Calculated properties

When Cu2GeS3 [No. 44] is calculated with GGA-PBEsol, the cell volume per atom is 18.0 A^3/atom. We ran LDA+SOC on AlGaTe5 (aluminum gallium telluride) [No. 82] and found that its cell volume per atom is 29.6 A^3/atom. When intermetallic Ni2CuAl [No. 47] is calculated with MACE-MPA-0 (machine-learned potential), the Θ_D (elastic) is 403.7 K. We ran rev-vdW-DF2 on intermetallic SrMnSn [No. 129] (using the BaMnSn cell parameters) and found that its magnetic moment is 0.00 μ_B/atom. When CaAlSi (calcium aluminum silicide) [No. 109] is calculated with vdW-DF-cx, the E_f is -0.42 eV per atom. When Cu2CdPbS4 (copper cadmium lead sulfide) [No. 121] (using the Cu2CdGeS4 cell parameters) is calculated with GGA-PBEsol, the lowest ω_opt(Γ) (< 0 if imaginary) is 31.16 cm^-1. When Li3H3I2ClBr3 [Cm] is calculated with r²SCAN, the static relative permittivity is 5.0. When full-Heusler FeCo2Ga (+1.5% [111] uniaxial strain) is calculated with HSE, the cell volume per atom is 12.4 A^3/atom. Measurements on unstrained FeCo2Ga (Fm-3m) find a volume of 11.80 Å³/atom (diffraction).